Y2Rh3Zn (space group R-3m); GGA-PBEsol; calculated band gap 0.0 eV
LiSnNO (space group R3m); SevenNet-l3i5 (machine-learned potential); elastic constant C44 24.91 GPa; Poisson's ratio (Hill average) 0.291; longitudinal speed of sound in a polycrystal 5.096 km/s; transverse speed of sound in a polycrystal 2.766 km/s; elastic Debye temperature 382.5 K
ZrZnCoAl (space group F-43m); vdW-DF2 (remark: without LO-TO splitting); highest zone-center phonon 232 cm⁻¹
LiPtF6 (space group R-3); optB88-vdW; density of states within about 0.2 eV of the Fermi level 1.024 states/eV per atom
AuPO4 (space group I-4); mBEEF; electron effective mass 2.69 electron masses
YRu2Sb2 (space group I4/mmm); HSE (remark: without LO-TO splitting); highest zone-center phonon 271 cm⁻¹
HfVGa (space group P4/nmm); GGA-PBEsol (remark: doubtful); phonon-limited resistivity at 300 K 34 μΩ cm
ScAlO3 (space group P2_1/m), +1.5% biaxial strain in the (100) plane; MACE-MPA-0 (machine-learned potential); volume 12 Å³ per atom; vs experiment: unstrained ScAlO3 (Pnma): volume 9.30 Å³/atom (293 K, diffraction)